DFT results

* AlInSc2N4 (R-3m), +2% uniaxial strain along [0001], other dimensions held: DFT (PBE) calculated smallest direct gap 2.014 eV
* SiGe (P3m1): DFT-LDA calculated smallest direct gap 0.633 eV
* hexagonal HfB2: PW91 volume 10.0 Å³/atom; vs experiment: volume = 9.90 Å³/atom (diffraction)
* TaYO4 (P-4m2): r2SCAN meta-GGA (remark: doubtful) mean electron effective mass 0.74 m_e
* TiZr2HfO8 (P-42m), at 7.5 GPa: DFT (PBEsol) volume 10.4 Å³/atom
* Hf2S2SeTe, sheet: r2SCAN meta-GGA ionization energy 4.97 eV
* TaWS2Se2 (P-6m2): PBE+D3(BJ) density of states within about 0.2 eV of the Fermi level 0.450 states/eV per atom
* Al5Mg2 (I4/mmm), +2.4% uniaxial strain along [110]: PET-OMAD-S (machine-learned potential) volume 17.8 Å³/atom